Simulation summary

| crystal | symmetry | system | functional | remark | result | expt. |
|---|---|---|---|---|---|---|
| TiCu3Zn4 | P4/mmm | substitutional Au on the Cu site (site 2 of 3), 1 of 12 replaced | r²SCAN | - | lattice constant a 3.962 Å; lattice constant c 6.827 Å; mean distance from the doped site to its 12 nearest neighbours 2.772 Å; change in volume per atom 1.346 % | - |
| Fr2NaFeCl6 | Fm-3m | - | r²SCAN | - | lattice constant a 10.45 Å | - |
| HgZnSSe | P2221 | - | r²SCAN | - | lattice constant a 5.742 Å; lattice constant b 5.871 Å; lattice constant c 5.743 Å | - |
| LiAlP2S6 | C2/c | - | HSE06+D3 | - | lattice constant a 6.747 Å; lattice constant b 10.28 Å; lattice constant c 11.96 Å; density 2.316 g/cm³; mean distance to the nearest neighbour 2.114 Å; β of the conventional cell 95.04 ° | a = 6.783, b = 10.365, c = 11.776 Å (on the paper's own axes) |
| PdIn | Pm-3m | W substituting for In, 1 in 16 | r²SCAN | - | lattice constant a 3.263 Å; mean distance from the doped site to its 8 nearest neighbours 2.726 Å; change in volume per atom -0.337 % | - |
| CaPd4Ga2Al | R-3m | - | r²SCAN | - | lattice constant a 4.329 Å; lattice constant c 24.87 Å; density 7.802 g/cm³; mean distance to the nearest neighbour 2.578 Å; shortest distance between two atoms 2.406 Å | - |
| BeZnS2 | I-42d | - | r²SCAN | - | lattice constant a 5.155 Å; lattice constant c 10.13 Å | - |
| discandium carbide (Sc2C) | P-3m1 | substitutional Na on the Sc site, 1 of 18 replaced | r²SCAN | - | lattice constant a 3.334 Å; lattice constant c 5.698 Å; mean distance from the doped site to its 3 nearest neighbours 2.571 Å; change in volume per atom 1.310 % | - |
| tetragonal silicon(IV) sulfide | I-42d | - | HSE | - | lattice constant a 5.580 Å; lattice constant c 8.664 Å; density 2.271 g/cm³; mean distance to the nearest neighbour 2.132 Å; mean distance from S to its 2 nearest neighbours 2.132 Å | a = 5.42, c = 8.718 Å (X-ray diffraction); SiS2 (Ibam): density 2020 kg/m³ (298 K) |
| NaIrS2 | R-3m | substitutional As on the S site, 1 of 26 replaced | r²SCAN | - | lattice constant a 3.655 Å; lattice constant c 18.53 Å; mean distance from the doped site to its 3 nearest neighbours 2.409 Å; change in volume per atom 0.656 % | - |
| LaRh6Ge3As | P-6m2 | substitutional Ga on the Ge site, 1 of 9 replaced | r²SCAN | - | lattice constant a 7.163 Å; lattice constant c 3.902 Å; mean distance from the doped site to its 6 nearest neighbours 2.564 Å; change in volume per atom 0.016 % | - |
| Cu4GaGe | Imma | Pt substituting for Cu (next to 7 Cu, 4 Ga and 1 Ge), 12.5% Pt | r²SCAN | doubtful: the cells may differ in a second way, such as a distortion that only some of them made, so their differences needn't come from the stated change | lattice constant a 4.206 Å; lattice constant b 15.98 Å; lattice constant c 4.766 Å; mean distance from the doped site to its 12 nearest neighbours 2.654 Å; change in volume per atom 3.728 % | - |
| Ca4Al3Si | Pmm2 | substitutional Ga on the Si site, 1 of 4 replaced | r²SCAN | - | lattice constant a 4.313 Å; lattice constant b 4.449 Å; lattice constant c 11.41 Å; mean distance from the doped site to its 2 nearest neighbours 2.616 Å; change in volume per atom 0.868 % | - |
| Ta4Mo | R-3m | - | r²SCAN | - | lattice constant a 4.623 Å; lattice constant c 14.22 Å; density 15.52 g/cm³; mean distance to the nearest neighbour 2.781 Å; shortest distance between two atoms 2.756 Å | - |
| BaSr2Ga2Al3 | P63/mmc | - | r²SCAN | - | lattice constant a 5.797 Å; lattice constant c 14.40 Å | - |
| Sr4Bi2O | P21/m | substitutional H on the O site, 1 of 4 replaced | r²SCAN | - | lattice constant a 7.089 Å; lattice constant b 7.413 Å; lattice constant c 9.825 Å; mean distance from the doped site to its 4 nearest neighbours 2.461 Å; change in volume per atom -0.111 % | - |
| Mg2ScTaO6 | R3 | substitutional Zr on the Sc site, 1 of 4 replaced | r²SCAN | - | lattice constant a 5.214 Å; lattice constant c 14.08 Å; mean distance from the doped site to its 6 nearest neighbours 2.119 Å; change in volume per atom 0.732 % | - |
| Sc3Si2 | P4/mbm | - | r²SCAN | - | lattice constant a 7.007 Å; lattice constant c 3.949 Å | - |
| MgNbCo2 | - | (110)-oriented slab, ~9 Å thick | GGA-PBEsol | - | lattice constant a 4.277 Å; lattice constant b 6.083 Å; mean distance to the nearest neighbour 2.485 Å; height between the outermost atoms 6.786 Å | - |
| fluorite-type AuIn2 | - | substitutional Ag on the In site, with 12.5% silver | r²SCAN | - | lattice constant a 6.528 Å; mean distance from the doped site to its 4 nearest neighbours 2.850 Å; change in volume per atom -1.682 % | - |
| Be12Pd | I4/mmm | substitutional Ni on the Pd site, 1 of 4 replaced | r²SCAN | - | lattice constant a 7.237 Å; lattice constant c 4.166 Å; mean distance from the doped site to its 20 nearest neighbours 2.642 Å; change in volume per atom -0.885 % | - |
| ScIn2AlN4 | Amm2 | - | r²SCAN | - | lattice constant a 3.396 Å; lattice constant b 6.872 Å; lattice constant c 9.515 Å | - |
| Ti6ZnBi | Pm-3 | Mg substituting for Bi, 1 in 4 | r²SCAN | - | lattice constant a 5.163 Å; mean distance from the doped site to its 12 nearest neighbours 2.881 Å; change in volume per atom -0.654 % | - |
| KPbP | P63mc | C substituting for P, 25% C | r²SCAN | - | lattice constant a 4.077 Å; lattice constant c 12.37 Å; mean distance from the doped site to its 3 nearest neighbours 2.489 Å; change in volume per atom -5.506 % | - |